Calculated properties

Task: estimate the HSE06 result for Na2HfCl2Br4 in C2/m.
Answer: calculated band gap 4.4 eV

Task: estimate the WC result for FeBe3 in P4/mmm (remark: not the ground state).
Answer: net magnetic moment 0.0 μB per atom

Task: estimate the LDA result for Te3SeO12 in P2.
Answer: calculated band gap 1.3 eV

Q: What does r²SCAN+SOC give for BaZnCd in C2/m?
A: The volume is 29 Å³ per atom.

Task: estimate the PBEsol result for WZ InP (under biaxial strain of -1.6% in the (11-20) plane) (remark: without LO-TO splitting).
Answer: highest zone-center phonon frequency 338 cm⁻¹
Experiment gives unstrained InP (zinc blende (B3), F-43m) a highest zone-centre phonon of 306.9 cm⁻¹ (confocal micro-Raman).

Task: estimate the r2SCAN result for CsHS in P2_1/m (remark: without LO-TO splitting).
Answer: highest zone-center phonon frequency 2661 cm⁻¹

Task: estimate the r2SCAN result for ordered In0.6Ga0.4P0.6Sb0.4 in R3m (+1% uniaxial deformation along [1-100]).
Answer: volume 27 Å³ per atom

Q: What does optB88-vdW give for BaVNiP2 in I-4m2?
A: The net magnetic moment is 0.2 μB per atom.

Q: What does rev-vdW-DF2 give for Cd2ZnSeTe2 in I-4m2 (shear strain of +3.6% between the [001] and [100] directions)?
A: The lowest optical phonon at the zone centre (negative if imaginary) is -62.22 cm⁻¹.

Task: estimate the PET-OMat-S (machine-learned potential) result for HfNb3C4 in Pm-3m.
Answer: longitudinal speed of sound in a polycrystal 7.370 km/s, transverse speed of sound in a polycrystal 4.258 km/s and elastic Debye temperature 620.2 K

Task: estimate the SevenNet-0 (machine-learned potential) result for AuCdAlS3 in Cm.
Answer: shear modulus (Hill average) 13.24 GPa, Young's modulus (Hill average) 35.92 GPa, Poisson's ratio (Hill average) 0.357, longitudinal speed of sound in a polycrystal 3.413 km/s, transverse speed of sound in a polycrystal 1.610 km/s and elastic Debye temperature 188.5 K

Task: estimate the PBEsol result for LiZrIrGe in F-43m.
Answer: elastic constant C44 105.1 GPa, Poisson's ratio (Hill average) 0.299, longitudinal speed of sound in a polycrystal 5.111 km/s, transverse speed of sound in a polycrystal 2.735 km/s and elastic Debye temperature 368.7 K